DFT results

TlAlF6 (space group R-3) | PBE0 | calculated least direct gap 6.44 eV | calculated band gap with spin-orbit coupling 6.31 eV | density 5.24 g/cm³ | energy above competing phases -3 meV/atom
RbCu<sub>2</sub>O<sub>3</sub> (space group I4<sub>1</sub>/amd, no. 141) | DFT (r2SCAN) | energy of formation -0.96 eV per atom
AgVF<sub>7</sub> (space group P2<sub>1</sub>, no. 4) | r2SCAN+U | density 3.63 g/cm³
HfTiSi (space group I4/mmm) | DFT (PBE) | energy of formation -0.72 eV per atom
NiWF<sub>6</sub> (space group R-3, no. 148) | r2SCAN+U | energy of formation -2.55 eV per atom
YCuS<sub>2</sub> (space group P2<sub>1</sub>2<sub>1</sub>2<sub>1</sub>, no. 19) | DFT (r2SCAN) | energy of formation -1.55 eV per atom
TbB3O6 (space group P63) | DFT (PBE) | volume 8.8 Å³ per atom [experimental value: TbB3O6 (C2/c): volume 9.72 Å³/atom (293 K, diffraction)]
K<sub>2</sub>MnO<sub>4</sub> (space group Cmcm, no. 63) | r2SCAN+U (remark: the magnetic order is undecided) | largest atomic moment 0.82 μB | magnetisation 0.09 T | lead of parallel spins over the best other order 0.0 meV per magnetic atom